First-principles data

| crystal | symmetry | case | experimental value | theory | remark | compression modulus [GPa] |
|---|---|---|---|---|---|---|
| KMgHBr2 | Pmmm | - | - | PBEsol | - | 30 |
| Li2Mg | Fd-3m | - | - | LDA | - | 24 |
| rock-salt LaS | Fm-3m | - | bulk modulus 83 GPa (fcc) | PBE | - | 81 |
| Ti3Ag | Pm-3m | - | - | MACE-MPA-0 (machine-learned potential) | - | 111 |
| Sn5Ge5Si2 | Cm | - | - | GFN1-xTB (tight binding) | - | 65 |
| Au3As | Pm-3m | - | - | PBE | - | 120 |
| Cr2Tl | I4/mmm | - | - | SevenNet-0 (machine-learned potential) | - | 112 |
| Cs2TiCl6 | Fm-3m | - | - | PBE | - | 9 |
| GaAs | P63mc | keeping the InAs lattice | unstrained GaAs (phase not stated): bulk modulus 76.7 GPa (78 K, adiabatic) | SevenNet-l3i5+D3(BJ) (machine-learned potential) | - | 19 |
| In4AsN3 | P-43m | - | - | PET-MAD-S 1.6 (machine-learned potential) | - | 106 |
| TlAlPAs | P3m1 | - | - | PBEsol | - | 62 |
| ZnAg6Cl8 | Fm-3m | - | - | PET-OMat-S (machine-learned potential) | - | 35 |
| B2 CsCl | - | - | bulk modulus 18.22 GPa (CsCl type, single crystal, 286 K, adiabatic, ultrasonic pulse) | PBE+D3(BJ) | - | 17 |
| K2TaNbSe6 | P4/mmm | - | - | LDA | - | 76 |
| ScAl3O6 | R-3 | - | - | MACE-MPA-0+D3(BJ) (machine-learned potential) | - | 178 |
| BaHfO2S | P4/mmm | - | - | MACE-MPA-0 (machine-learned potential) | - | 98 |
| Al2Ni | Fm-3m | - | - | PBEsol | - | 121 |
| h-MgO | P63/mmc | - | MgO (periclase, Fm-3m): bulk modulus 163 GPa | PET-MAD-S 1.6 (machine-learned potential) | - | 135 |
| WC-type NbN | - | keeping the WN lattice | unstrained NbN (hexagonal epsilon-NbN, P63/mmc): bulk modulus 373.3 GPa (ceramic, 300 K, ultrasonic interferometry) | PBE | - | 395 |
| BaCdF4 | R-3m | - | - | PBEsol | - | 79 |
| Rb5PBr2 | P4/mmm | - | - | PET-MAD-S 1.6+D3(BJ) (machine-learned potential) | - | 8 |
| Mg2Zn2Se3Te | P3m1 | - | - | PET-MAD-S 1.6 (machine-learned potential) | - | 48 |
| YGaN2 | P4/mmm | under 3 GPa pressure | - | PET-OMAD-S (machine-learned potential) | - | 180 |
| Sr2SnTiO6 | P4/mmm | - | - | MACE-MPA-0 (machine-learned potential) | - | 155 |
| Ti3B2Si | P63/mmc | - | - | PET-MAD-S 1.6 (machine-learned potential) | - | 149 |
| TiNb3Ru8Al4 | R-3m | - | - | PET-OMat-S (machine-learned potential) | - | 219 |
| B1 InN | - | - | bulk modulus 163 GPa (rock-salt, high-pressure phase, zero-pressure value, energy-dispersive XRD) | GFN1-xTB (tight binding) | - | 125 |
| Mg2Pb | Fm-3m | keeping the Mg2Sn lattice | unstrained Mg2Pb (Fm-3m): bulk modulus 38.6 GPa (Voigt average from measured stiffnesses) | PET-OMat-S (machine-learned potential) | - | 46 |
| CrH2 | Fm-3m | - | - | PBE | not the ground state | 171 |
| ordered CuCl0.5Br0.5 | R-3m | - | - | GFN1-xTB (tight binding) | - | 76 |
| Lu5Sn3 | P63/mcm | - | - | PBEsol | - | 74 |
| bcc Nb | - | - | bulk modulus 170 GPa | PBE | - | 171 |